{"formula": "Ta6NiPt", "sg": "Pm-3", "xc": "PBEsol", "remark": "without LO-TO splitting", "highest optical phonon frequency at Γ [cm-1]": 264}
{"formula": "AlCuRhTi", "sg": "F-43m, No. 216", "xc": "revTPSS", "mean atomic volume [Å³/atom]": 13.7}
{"formula": "Hf2Te", "sg": "I4/mmm", "xc": "PET-OMat-S (machine-learned potential)", "mean atomic volume [Å³/atom]": 22.1}
{"formula": "KCuO", "sg": "I4/mmm", "case": "-3% biaxial strain in the (001) plane", "xc": "HSE06", "remark": "without LO-TO splitting", "highest optical phonon frequency at Γ [cm-1]": 626}
{"formula": "Ga5CuY", "sg": "P4/mmm, No. 123", "xc": "PBEsol", "mean atomic volume [Å³/atom]": 17.5}
{"formula": "Be5STe4", "sg": "R3m, No. 160", "case": "+2% equibiaxial strain in (10-10)", "xc": "PBEsol", "remark": "without LO-TO splitting", "highest optical phonon frequency at Γ [cm-1]": 568}
{"formula": "MgZnO2", "sg": "P3m1", "case": "+3% uniaxial strain along [0001]", "xc": "rigid-ion Morse (force field)", "total energy per atom referenced to zero strain [meV/atom]": 2.761, "uniaxial stress σ (positive in tension) [GPa]": 2.762}
{"formula": "dicobalt silicide", "sg": "P6_3/mmc, No. 194", "xc": "r2SCAN", "density of electronic states g(E) within roughly 0.2 eV on either side of the Fermi level [states/eV per atom]": 0.740}
{"formula": "CuPtPSe2", "sg": "Cmc2_1, No. 36", "xc": "PET-OMAD-S (machine-learned potential)", "remark": "without LO-TO splitting", "highest optical phonon frequency at Γ [cm-1]": 392}
{"formula": "delafossite CuScO2", "sg": "R-3m, No. 166", "case": "+0.5% equibiaxial strain in (11-20)", "xc": "r2SCAN", "total energy per atom referenced to zero strain [meV/atom]": 0.678, "average of the two in-plane principal stresses (tension taken as positive) [GPa]": 1.702}
{"formula": "RhMoP", "sg": "P-62m, No. 189", "xc": "r2SCAN", "mean atomic volume [Å³/atom]": 13.6}
{"formula": "SnGeS4", "sg": "I-4, No. 82", "case": "+4.5% equibiaxial strain in (100)", "xc": "HSE06", "lowest optical phonon frequency at Γ (imaginary shown as negative) [cm-1]": 74.15}
{"formula": "ZnTe", "sg": "P6422", "case": "+1.5% uniaxial strain along [0001]", "xc": "r2SCAN", "remark": "without LO-TO splitting", "highest optical phonon frequency at Γ [cm-1]": 185, "lab value": "unstrained ZnTe (zinc blende, F-43m): highest zone-centre phonon 177 cm⁻¹ (single crystal, 300 K, off-resonance Raman)"}
{"formula": "Sn3Pd2", "sg": "P-3m1, No. 164", "xc": "SG4", "remark": "without LO-TO splitting", "highest optical phonon frequency at Γ [cm-1]": 145}
{"formula": "L11 CuPt", "sg": "R-3m, No. 166", "case": "+1.5% equibiaxial strain in (11-20)", "xc": "LDA (VWN)", "density of electronic states g(E) within roughly 0.2 eV on either side of the Fermi level [states/eV per atom]": 0.438, "avg. Fermi velocity vF [10⁵ m/s]": 7.322}
{"formula": "Sc2Sr3O6", "sg": "I4/mmm, No. 139", "xc": "r2SCAN", "remark": "without LO-TO splitting", "highest optical phonon frequency at Γ [cm-1]": 682}